Simulation summary

formula  space group  system  expt.  method  remark  result
ceria (CeO2)  -  -  band gap 3.2 eV (fluorite, single crystal, UV-visible absorption)  HSE  -  theoretical E_gap 3.5 eV
WCo2Ni  P4/mmm, no. 123  -  -  r²SCAN  -  theoretical E_gap 0.0 eV
Ru4Ni2Al5Ga  I4/mmm, no. 139  -  -  PET-OMat-S (machine-learned potential)  -  transverse sound velocity v_t of the polycrystalline aggregate 3.513 km/s; θ_D from elastic constants 493.3 K
ScTaB4  P6/mmm, no. 191  lattice fixed to that of ScVB4  -  OFR2  -  DOS within ~0.2 eV of E_F 0.142 states/eV per atom
AgLa2C3O9F  P-6m2, no. 187  -  -  EV93  doubtful  hole effective mass (harmonic mean over directions) 2.122 mₑ
In3AlBi4  P-43m, no. 215  -  -  GGA-PBEsol  without LO-TO splitting  highest Γ-point phonon frequency 256 cm^-1
Sn3S5Se  Cm  -  -  r2SCAN+rVV10  -  hole effective mass (harmonic mean over directions) 0.618 mₑ
Si2Sb2Te5Se  P1, no. 1  -  -  optPBE-vdW  -  conduction-band effective mass 0.13 mₑ